We ran HSE06 on Nb6O11Sr3 [P-3m1] and found that its calculated bandgap energy is 1.40 eV. We ran HSE06 on AcO4V [P21/c] and found that its calculated bandgap energy is 5.29 eV. We ran HSE06 on AsBi3Te6 [Pm] (remark: without spin-orbit coupling) and found that its calculated bandgap energy is 0.77 eV. We ran GW (G0W0@r2SCAN) on AlCdSbTe [Pmn21] (start: r²SCAN) and found that its calculated bandgap energy is 2.13 eV. We ran DD-r2SCANH on Si2BP [I-42d] and found that its calculated bandgap energy is 0.99 eV. We ran r2SCANh on As2CuGa3Se2 [P-4m2] and found that its calculated bandgap energy is 0.93 eV. When Ga2AlN3 [Imm2] is calculated with HSE06, the calculated bandgap energy is 3.79 eV. Measurements on Ga2AlN3 (alloy, P63mc) find a band gap of 4.09 eV (film, photoluminescence peak). When B2Ba2MgO6 [R-3m] is calculated with HSE06, the calculated bandgap energy is 6.72 eV. We ran r2SCAN on C2Mo2Ti [C2/c] and found that its calculated bandgap energy is 0.00 eV. When GeKNdS4 [P21] is calculated with DD-r2SCANH (remark: 4f levels left out), the calculated bandgap energy is 4.07 eV. When Cu4Mo5O17 [P-1] is calculated with HSE06, the calculated bandgap energy is 1.99 eV. When FNO [P212121] is calculated with HSE06, the calculated bandgap energy is 4.88 eV. When La2GaP [Cmcm] is calculated with r2SCAN, the calculated bandgap energy is 0.00 eV. We ran DD-RSH-CAM on normal spinel Al2MgO4 and found that its calculated bandgap energy is 9.32 eV. When B2HfO6Pb [R-3] is calculated with r2SCAN, the calculated bandgap energy is 4.72 eV. When ordered GaTe0.25Se0.75 [P63mc] is calculated with r2SCAN+D4, the calculated bandgap energy is 1.08 eV. We ran HSE06 on CaGeO5Zr [P-1] and found that its calculated bandgap energy is 5.63 eV. We ran HSE06 on AsSe2 [P21] and found that its calculated bandgap energy is 1.38 eV. When Na2O3Si [Cmc21] is calculated with HSE06, the calculated bandgap energy is 5.75 eV. We ran HSE06 on BaTe2 [I4/mcm] and found that its calculated bandgap energy is 1.14 eV. We ran HSE06 on O7Sc2Sn2 [Pmmn] and found that its calculated bandgap energy is 2.83 eV. We ran r2SCAN+U on Cu2FeO2(BO3) [P21/c] and found that its calculated bandgap energy is 1.69 eV. We ran HSE06 on Mg2SSe2Zn [Cmc21] and found that its calculated bandgap energy is 3.58 eV. When Al2Ca4O11Si2 [C2] is calculated with DD-RSH-CAM, the calculated bandgap energy is 8.38 eV. We ran r2SCAN on GePdSc2 [P21/m] and found that its calculated bandgap energy is 0.00 eV. When rock-salt NSc [Fm-3m] is calculated with HSE06, the calculated bandgap energy is 0.91 eV. As measured, it has a band gap of 0.9 eV. We ran an optimally tuned hybrid with spin-orbit coupling on TeZn [P63mc] and found that its calculated bandgap energy is 2.42 eV. Experiment gives TeZn (F-43m) a band gap of 2.26 eV (298 K). When defect chalcopyrite In2Te4Zn is calculated with DD-r2SCANH with spin-orbit coupling, the calculated bandgap energy is 1.64 eV. In the lab, it shows a band gap of 1.4 eV (indirect, photoconductivity). We ran HSE06+D3 on cation-ordered orthorhombic N2TiZn and found that its calculated bandgap energy is 3.60 eV. When HfMgN2 [I41/amd] is calculated with r2SCAN, the calculated bandgap energy is 1.19 eV. When Cu2GeS4Sr [P3221] is calculated with HSE06, the calculated bandgap energy is 2.40 eV. Measurements on Cu2GeS4Sr (trigonal) find a band gap of 2.8 eV. When PdSbAs [Pmn21] is calculated with r2SCAN+rVV10, the calculated bandgap energy is 0.00 eV.